First-principles data

corundum-type vanadium trioxide, under uniaxial strain of -2% in the [1-100] direction by DFT (PBE) → c-axis length 14.26 angstrom, theoretical density 5.092 g cm⁻³, mean NN distance 1.965 angstrom, shortest O–neighbor distance in the first coordination shell 1.964 angstrom, longest center-to-vertex distance in the O coordination polyhedron 2.050 angstrom, mean transverse normal strain 0.618 %; vs experiment: unstrained V2O3 (corundum, R-3c): density 4.87 g/cm³ (given as specific gravity); unstrained V2O3 (karelianite, R-3c): a = 4.954, c = 14.008 Å
PtLiF6 in R-3, (0001) plane strained biaxially by +1.5% by DFT (PBEsol) → c-axis length 13.38 angstrom, theoretical density 5.248 g cm⁻³, mean NN distance 1.918 angstrom, shortest Pt–neighbor distance in the first coordination shell 1.905 angstrom, longest center-to-vertex distance in the Pt coordination polyhedron 1.905 angstrom, relative change in the (0001) interplanar spacing -0.848 %; vs experiment: unstrained PtLiF6 (R-3): a = 5.024, c = 13.623 Å
IrHfCaSrO6 in I-4, under uniaxial strain of +1.5% in the [100] direction by DFT (PBEsol) → c-axis length 8.026 angstrom, theoretical density 7.891 g cm⁻³, mean NN distance 2.101 angstrom, shortest O–neighbor distance in the first coordination shell 1.985 angstrom, longest center-to-vertex distance in the O coordination polyhedron 2.051 angstrom, mean transverse normal strain -0.480 %
Ti2Ta2Ru5Ni in P4mm, -1.2% uniaxial strain along [100] by DFT (PBEsol) → c-axis length 14.85 angstrom, theoretical density 11.93 g cm⁻³, mean NN distance 2.613 angstrom, shortest Ni–neighbor distance in the first coordination shell 2.531 angstrom, longest center-to-vertex distance in the Ni coordination polyhedron 3.122 angstrom, mean transverse normal strain 0.403 %
FeCo3 in P4/mmm, +2% biaxial strain in the (100) plane by DFT (PBE) → c-axis length 7.278 angstrom, theoretical density 8.382 g cm⁻³, mean NN distance 2.474 angstrom, shortest Fe–neighbor distance in the first coordination shell 2.474 angstrom, longest center-to-vertex distance in the Fe coordination polyhedron 2.591 angstrom, relative change in the (100) interplanar spacing -1.386 %
Nb2TaN3 in P-6m2, under uniaxial strain of +2% in the [11-20] direction by DFT (PBEsol) → c-axis length 8.566 angstrom, theoretical density 10.51 g cm⁻³, mean NN distance 2.208 angstrom, shortest Ta–neighbor distance in the first coordination shell 2.206 angstrom, longest center-to-vertex distance in the Ta coordination polyhedron 2.226 angstrom, mean transverse normal strain -0.445 %
wurtzite zinc(II) sulfide, (10-10) plane strained biaxially by -1% by DFT (PBE) → c-axis length 6.244 angstrom, theoretical density 4.053 g cm⁻³, mean NN distance 2.348 angstrom, shortest Zn–neighbor distance in the first coordination shell 2.348 angstrom, longest center-to-vertex distance in the Zn coordination polyhedron 2.354 angstrom, relative change in the (10-10) interplanar spacing 0.806 %; vs experiment: unstrained ZnS (wurtzite 2H, P63mc): density 4.09 g/cm³ (X-ray density); unstrained ZnS (wurtzite, P63mc): a = 3.82, c = 6.238 Å
NbLi4O4 in I4/m, under uniaxial strain of -3% in the [100] direction by DFT (PBEsol) → c-axis length 3.294 angstrom, theoretical density 3.257 g cm⁻³, mean NN distance 1.916 angstrom, shortest Nb–neighbor distance in the first coordination shell 1.931 angstrom, longest center-to-vertex distance in the Nb coordination polyhedron 1.935 angstrom, mean transverse normal strain 1.087 %